ordered Cs0.5Li0.5Te0.25Se0.75 (P3m1), at 0.5 gigapascals by GW (G₀W₀@PBEsol) -> calculated energy band gap 2.1 eV
CsSbP2O8 (P-3), uniaxial strain ε = +0.8% along [0001] by HSE06@PBE -> calculated energy band gap 5.1 eV
3R-copper indium oxide by GLLB-SC -> calculated energy band gap 1.6 eV
ordered Si0.5Ge0.5 (I-4m2), under biaxial strain of -0.8% in the (001) plane by HSE06@PBE -> calculated energy band gap 1.0 eV [observed: Si0.5Ge0.5 (alloy, amorphous): optical gap 1.45 eV (film, hydrogenated a-Si,Ge:H, about 50 at.% Ge, glow discharge, Tauc plot)]
CsCl-type rubidium chloride by DFT (r2SCAN) -> calculated energy band gap 5.8 eV [observed: RbCl (NaCl type, Fm-3m): band gap 8.2 eV]
ordered BaZr0.5Ti0.5O3 (P4mm) by DFT (PBEsol) -> calculated energy band gap 2.3 eV [observed: BaZr0.5Ti0.5O3 (alloy, Pm-3m): band gap 3.3 eV (diffuse reflectance)]
ordered Ba0.5Sr0.5ZrO3 (P4/mmm), under biaxial strain of +3.6% in the (001) plane by B3LYP -> calculated energy band gap 4.9 eV
hexagonal gallium(III) phosphide, [0001] axis strained by -2.4%, remaining dimensions unchanged by PBEsol+SOC -> calculated energy band gap 1.1 eV [observed: GaP (P63mc): band gap 2.19 eV (nanostructure, film, 10 K, photoluminescence excitation)]
cubic KCdF3 (Pm-3m) by DFT (PBE) (remark: doubtful) -> calculated energy band gap 3.1 eV
ordered ZrSi0.5Ge0.5 (C2/m) by DFT (PBEsol) -> calculated energy band gap 0.0 eV
ordered Sn0.25Si0.75O2 (C2/m) by GLLB-SC -> calculated energy band gap 6.1 eV
WSeTe, 2D slab by DFT (PBE) -> calculated energy band gap 1.4 eV
Ta2O5 (Pmmn), -1.5% biaxial strain in the (100) plane by DFT (PBEsol) -> calculated energy band gap 2.1 eV [observed: Ta2O5 (phase not stated): band gap 4.0 eV (n-type)]
Ga2ZnO4 (R3m) by DFT (PBE) -> calculated energy band gap 1.2 eV
cubic perovskite strontium cobaltite (Pm-3m), opposite spins on successive (001) layers by DFT (PBE) -> calculated energy band gap 0.0 eV
Ba2YGaTe5 (Cmc21), uniaxial strain ε = -1.2% along [001] by HSE06@PBE -> calculated energy band gap 0.9 eV [observed: unstrained Ba2YGaTe5 (Cmc21): band gap 1.08 eV (powder, diffuse reflectance)]
ordered Sn0.5Ge0.5S0.5Te0.5 (R3m), shear strain of +3.38% between the [1-100] and [0001] directions by rev-vdW-DF2 -> calculated energy band gap 0.2 eV
Nb3CrN4 (Imm2), under biaxial strain of -0.5% in the (010) plane by RPBE -> calculated energy band gap 0.0 eV
In2AlP2As (I-4m2) by PBE0@PBE -> calculated energy band gap 2.2 eV
Sc5BN6 (P3m1) by hybrid DFT (HSE06) -> calculated energy band gap 2.5 eV
Hf2ZrSiO8 (P-4m2), lattice fixed to that of Hf2ZrTiO8 by SCAN -> calculated energy band gap 1.8 eV
ScTaO4 (scandium tantalate) (P-4m2), lattice fixed to that of YTaO4 by DFT (PBE) -> calculated energy band gap 2.6 eV
ordered Sn0.5Ge0.5Se (Pmc21) by HSE06@PBE -> calculated energy band gap 1.0 eV
ordered MgSe0.25Te0.75 (P-4m2), under biaxial strain of -0.75% in the (100) plane by HSE06@PBE -> calculated energy band gap 3.0 eV